With PBE+D3(BJ), we obtain for Si_Ga in ordered In0.5Ga0.5Se0.5Te0.5 (space group #187) (25% Si) a length of lattice vector a of 4.070 Å, a lattice constant c of 16.46 Å, a mean distance between the dopant and its 4 nearest neighbours of 2.564 Å and a ΔV/V (per-atom volumes) of -0.379 %.

With PBEsol, we obtain for CsSb2Se4 (space group #2) a length of lattice vector a of 6.464 Å, a b of 7.088 Å and a lattice constant c of 9.670 Å.

With PBE, we obtain for C15 ZrV2 (space group Fd-3m) a length of lattice vector a of 7.353 Å. Experiment gives it a = 7.45 Å (C15).

With r2SCAN, we obtain for O_N (site 1 of 6) in ordered Hf0.5Zr0.5N (space group #6) (1 in 12) a length of lattice vector a of 5.587 Å, a b of 3.222 Å, a lattice constant c of 7.896 Å, a mean distance between the dopant and its 6 nearest neighbours of 2.346 Å and a ΔV/V (per-atom volumes) of 0.138 %.

Calculations on Co2HfSi2 (space group #139) with PBEsol yield a length of lattice vector a of 3.689 Å and a lattice constant c of 9.522 Å.

Calculations on F substituting for O (site 1 of 4) in ScAlTa2O8 (space group Imm2) (1 in 24) with PBE yield a length of lattice vector a of 6.710 Å, a b of 6.644 Å, a lattice constant c of 6.162 Å, a mean distance between the dopant and its 3 nearest neighbours of 2.184 Å and a ΔV/V (per-atom volumes) of 0.550 %.

Calculations on beta-ZnP2 (space group #14) with PBE yield a length of lattice vector a of 8.878 Å, a b of 7.329 Å, a lattice constant c of 7.612 Å and a lattice parameter β (conventional cell) of 102.4 °. Experiment gives it a = 8.863, b = 7.288, c = 7.56 Å (on the paper's own axes).

Calculations on InGaTe2 (space group R-3m) with r2SCAN yield a length of lattice vector a of 4.274 Å and a lattice constant c of 21.06 Å.

With PBE, we obtain for BaSr2Ti3O9 (space group #65) a length of lattice vector a of 5.617 Å, a b of 16.83 Å and a lattice constant c of 3.967 Å.

With PBE, we obtain for C_P (site 3 of 3) in ordered GaP0.5As0.5 (space group #5) (1 in 9) a length of lattice vector a of 5.568 Å, a b of 16.75 Å, a lattice constant c of 5.559 Å, a mean distance between the dopant and its 4 nearest neighbours of 2.054 Å and a ΔV/V (per-atom volumes) of -2.755 %.

Calculations on Cl_S in a sheet of HfS2 (1 in 24) with PBE yield a length of lattice vector a of 3.634 Å, an out-of-plane distance between the outermost atoms of 2.986 Å, a mean distance between the dopant and its 3 nearest neighbours of 2.709 Å and a relative change in area per atom of -0.478 %.

With r2SCAN, we obtain for Na_Li in antifluorite Li2S (1 in 32) a length of lattice vector a of 5.724 Å, a mean distance between the dopant and its 4 nearest neighbours of 2.604 Å and a ΔV/V (per-atom volumes) of 1.747 %.

With PBE, we obtain for HfVO4 (space group #7) a length of lattice vector a of 4.913 Å, a b of 4.937 Å, a lattice constant c of 5.354 Å, a density of 7.551 g cm⁻³, a mean distance to the closest neighbouring atom of 1.911 Å and a lattice parameter β (conventional cell) of 96.27 °.

With r2SCAN+D3(BJ), we obtain for In_Ge (next to 6 S) in GeSSe (space group #164) (1 in 8) a length of lattice vector a of 3.528 Å, a lattice constant c of 11.96 Å, a mean distance between the dopant and its 6 nearest neighbours of 2.568 Å and a ΔV/V (per-atom volumes) of 0.906 %.

With PBEsol, we obtain for InGaAlAs3 (space group #156) a length of lattice vector a of 4.114 Å and a lattice constant c of 10.08 Å.

Calculations on HfZr2N3 (space group #11) with PBE yield a length of lattice vector a of 5.613 Å, a b of 3.233 Å, a lattice constant c of 7.930 Å, a density of 9.300 g cm⁻³, a mean distance to the closest neighbouring atom of 2.265 Å and a lattice parameter β (conventional cell) of 90.04 °.